Calculated properties

HgSe in Pnma, under biaxial strain of -0.75% in the (100) plane by LDA -> volume 25 Å³ per atom; vs experiment: unstrained HgSe (F-43m): volume = 28.07 Å³/atom (diffraction)
Ti$_{4}$PbGe in P$\bar{6}$m2 by PBEsol -> volume 17 Å³ per atom
BaSr$_{7}$Sn$_{16}$ in Pm by HSE06 -> volume 34 Å³ per atom
TaGaAl$_{2}$ in I4/mmm by PBEsol -> volume 16 Å³ per atom
LaNi$_{2}$Ga in R$\bar{3}$m by HSE06 -> volume 18 Å³ per atom
PdRh$_{3}$ in P4/mmm by PBEsol -> volume 14 Å³ per atom
Ba2SrCd2 in P-3m1 by PBEsol -> volume 40 Å³ per atom
Pt$_{3}$Au$_{2}$ in P$\bar{3}$m1 by PBEsol -> volume 16 Å³ per atom
NbTa$_{2}$MoB$_{4}$ in Amm2 by PET-MAD-S 1.6 (machine-learned potential) -> volume 11 Å³ per atom
BaSr2Al2MoO9 in P-3m1 by PBEsol -> volume 12 Å³ per atom
NaBe4As3 in R-3m by PET-OMat-S (machine-learned potential) -> volume 16 Å³ per atom
Li$_{2}$CdBr$_{4}$ in P$\bar{4}$2m by PBEsol+U+D3(BJ)-ATM -> volume 26 Å³ per atom